## La₂CrMoO₈ (space group C2), [001] axis strained uniaxially by +3%
r2SCAN meta-GGA results
volume: 13.7 Å^3/atom

## In₂Y₆Ga₃Si (space group I4mm)
SevenNet-l3i5 (machine-learned potential) results
volume: 23.7 Å^3/atom

## MgB₂GeN₄ (space group I4̄2m)
GGA-PBEsol results
volume: 8.5 Å^3/atom

## CaPb₂WO₆ (space group C2/m)
MACE-MPA-0 (machine-learned potential) results
volume: 14.8 Å^3/atom

## In₂Te (space group Cmcm), -1% isotropic strain within the (100) plane
HSE06 hybrid DFT results
volume: 30.7 Å^3/atom

## ScInCu₂O₄ (space group P3̄m1), superlattice with a 1 + 1 repeat
PET-MAD-S 1.6 (machine-learned potential) results
volume: 13.2 Å^3/atom

## SrMgAuSi₂ (space group I4̄m2)
GGA-PBEsol results
volume: 20.0 Å^3/atom

## L12 ZrPt3 (space group Pm-3m), -0.75% biaxial strain in the (001) plane
MS-B86bl results
volume: 15.9 Å^3/atom
measured: unstrained ZrPt3 (Pm-3m): volume 15.88 Å³/atom (diffraction)

## HfIrCuAl (space group F4̄3m)
GGA-PBEsol results
volume: 15.1 Å^3/atom

## Al₂BP₃ (space group P3m1), pressurized to 4.5 GPa
AM05 results
volume: 16.9 Å^3/atom

## AgAlSnSe₄ (space group I4̄)
r2SCAN meta-GGA results
volume: 27.5 Å^3/atom

## Li₂H₆PtO₆ (space group P3̄)
rVV10 results
volume: 7.6 Å^3/atom

## CsSbTe₂ (space group R3m)
HSE03 results
volume: 39.5 Å^3/atom

## beryllium telluride (space group P4₂/mnm)
GGA-PBEsol results
volume: 23.1 Å^3/atom

## CsKSb2SSe3 (space group P1), -1.5% biaxial strain in the (001) plane
GGA-PBEsol results
volume: 34.6 Å^3/atom

## Al₂BAs₃ (space group I4̄m2)
PET-OMAD-S+D3(BJ) (machine-learned potential) results
volume: 19.1 Å^3/atom